DFT results

At the DFT-PBEsol level, a (010)-oriented surface of Ta₂NbWMo₂ (Cmm2) (4.6 Å thick film) shows a calculated band gap of 0.0 eV.
According to DFT (r2SCAN), a (112̄0)-oriented surface of Ga₃P₂As (P3m1) (3.9 Å thick film) has a calculated band gap of 2.0 eV.
According to DFT-PBE, a 2D sheet of Be₃ZnSi₄C₄S₄ (remark: doubtful: the gap is so narrow that the bands may be crossed or inverted) has a calculated band gap of 0.1 eV.
According to HSE06@PBE, a (112̄0)-oriented surface of GaAlSb₂ (R3m) (8.8 Å thick film) has a calculated band gap of 1.2 eV.
At the DFT (r2SCAN) level, the (110) surface of Cs2Ga2Br3Cl3 (Fmm2) (7.5 Å film) shows a calculated band gap of 3.1 eV.
According to PBE+D3, cubic perovskite RbCdCl₃ has a calculated band gap of 1.7 eV.
At the hybrid DFT (HSE06) level, the (001) surface of Ba5P4 (Pnma) (8.4 Å film) shows a calculated band gap of 1.2 eV.
At the r2SCAN+rVV10 level, a (112̄0)-oriented surface of CuPt-ordered GaAlAs₂ (R3m) (4.0 Å thick film) shows a calculated band gap of 2.1 eV.
At the vdW-DF-cx level, a (111)-oriented surface of cubic Cs₂SnBr₆ (6.2 Å thick film) shows a calculated band gap of 1.8 eV.
According to GLLB-SC, a (001)-oriented surface of rutile TiO₂ (P4₂/mnm) (8.9 Å thick film) has a calculated band gap of 4.5 eV. Experimentally, bulk TiO2 (rutile, P42/mnm) has a band gap of 3.0 eV (direct).
At the DFT-PBE level, a (110)-oriented surface of ZnTe (F4̄3m) (10.6 Å thick film) shows a calculated band gap of 2.2 eV. As measured, bulk ZnTe (cubic, F-43m) has a band gap of 2.2 eV (298 K).
At the DFT-PBE level, Y₂PBrCl₂ (Pmmm) shows a calculated band gap of 0.0 eV.
At the DFT-PBE level, a (100)-oriented surface of TiTaSiGe (Pmn2₁) (3.5 Å thick film) shows a calculated band gap of 0.0 eV.
At the DFT (LDA) level, a (001)-oriented surface of Nb₃Mo₄ (C2/m) (21.3 Å thick film) shows a calculated band gap of 0.0 eV.
At the DFT (r2SCAN) level, a (001)-oriented surface of orthorhombic SrRuO₃ (11.2 Å thick film) shows a calculated band gap of 0.0 eV. Experimentally, bulk SrRuO3 (Pnma) has a band gap of 0 eV (a metal, no gap).
At the hybrid DFT (HSE06) level, a (100)-oriented surface of Ca₄P₂O (I4/mmm) (6.7 Å thick film) (remark: doubtful: the step to a band edge, which was taken from another method's bands, may not hold here) shows a calculated band gap of 0.2 eV.
At the DFT-PBEsol level, Ti₄Pt₄SnPb₃ (P4̄3m) shows a calculated band gap of 0.8 eV.
At the HSE06@PBE level, gamma-InSe (R3m) shows a calculated band gap of 0.9 eV. In the lab, it shows a band gap of 1.25 eV (γ, single crystal, 298 K, PL peak energy, exfoliated multilayer flake about 20 nm thick, photoluminescence).
At the B3LYP level, Al₂In₂P₃As (Amm2) shows a calculated band gap of 2.7 eV.
According to vdW-DF-C09, a 2D sheet of 1T-CrTe₂ (P3̄m1) (1L) has a calculated band gap of 0.0 eV.
According to DFT-PBE, a (010)-oriented surface of alpha′-Ga₂S₃ (Cc) (13.1 Å thick film) has a calculated band gap of 1.7 eV. Experimentally, bulk Ga2S3 (monoclinic, Cc) has a band gap of 3.05 eV (single crystal, 300 K, thermoreflectance).
According to DFT (LDA), a (111)-oriented surface of β-Co (8.0 Å thick film) has a calculated band gap of 0.0 eV. Experiment gives bulk Co (A1, Fm-3m) a band gap of 0 eV (metallic, no gap).
According to DFT-PBE, Ba₃SrSi₈ (R32) has a calculated band gap of 0.0 eV.
At the hybrid DFT (HSE06) level, a (112̄0)-oriented surface of GaAlAsSb (P3m1) (8.4 Å thick film) shows a calculated band gap of 1.8 eV.
At the DFT-PBE level, Be₉Mg₂Ga (P6̄2m) shows a calculated band gap of 0.0 eV.
According to revPBE, a (101)-oriented surface of KFe₂As₂ (I4/mmm) (3.6 Å thick film) has a calculated band gap of 0.0 eV. As measured, bulk KFe2As2 (I4/mmm) has a band gap of 0 eV (a metal, no gap).
At the DFT (r2SCAN) level, a (010)-oriented surface of Sc₂GeHfO₇ (Cm) (4.4 Å thick film) shows a calculated band gap of 3.8 eV.
At the DFT-PBE level, SnSiGe2O8 (Pmmm) shows a calculated band gap of 1.0 eV.
At the PBE0@PBE level, MgH₂MoO₅ (P1̄) shows a calculated band gap of 6.6 eV.
At the DFT (r2SCAN) level, a (112̄0)-oriented surface of ZrSiC₂ (R3m) (8.2 Å thick film) shows a calculated band gap of 0.9 eV.
According to DFT-PBEsol, In₂AlGaP₄ (Pm) has a calculated band gap of 1.2 eV. In experiments on Al0.25Ga0.25In0.5P (alloy, F-43m), the band gap is 2.25 eV (disordered alloy, at direct-indirect crossover composition).
According to vdW-DF, the (11-20) surface of MoSiC2 (P3m1) (9.4 Å film) has a calculated band gap of 0.0 eV.